1. PbCdSeTe (P4/nmm, #129), under 3 GPa: PBEsol refractive index at 193 nm 1.233, extinction coefficient at 193 nm 1.774
2. OsKCsO4 (I-4, #82), in the unit cell of CsRbOsO4: LDA theoretical smallest direct gap 1.389 eV
3. Ti3N2O (C2/m, #12): r2SCAN mean distance from the N site to its 6 nearest neighbours 2.087 Å
4. hexagonal delafossite CuYO2, (0001) biaxial strain, ε = -1.5%: PET-OMat-S (machine-learned potential) energy relative to the unstrained cell 4.415 meV/atom, mean in-plane stress, positive in tension -3.031 GPa
5. ordered AgCd0.5Zn1.5GaS4 (P1, #1), under 4 GPa: r2SCAN theoretical band gap 2.18 eV
6. Al3Zr2 (Cmcm, #63): r2SCAN density of states within about 0.2 eV of the Fermi level 0.348 states/eV per atom, shear modulus (Hill average) 77.49 GPa, Young's modulus (Hill average) 189.2 GPa, Poisson's ratio (Hill average) 0.221, longitudinal speed of sound in a polycrystal 6.793 km/s, transverse speed of sound in a polycrystal 4.065 km/s
7. Ni2In-type SnMn2, AFM, alternating (11-20) planes: PBEsol volume 15.0 Å³ per atom; vs lab value: SnMn2 (P63/mmc): volume 15.23 Å³/atom (diffraction)
8. AgNi3Al4 (P-4m2, #115), uniaxially strained by +1.6% along [001]: SCAN density of states within about 0.2 eV of the Fermi level 0.320 states/eV per atom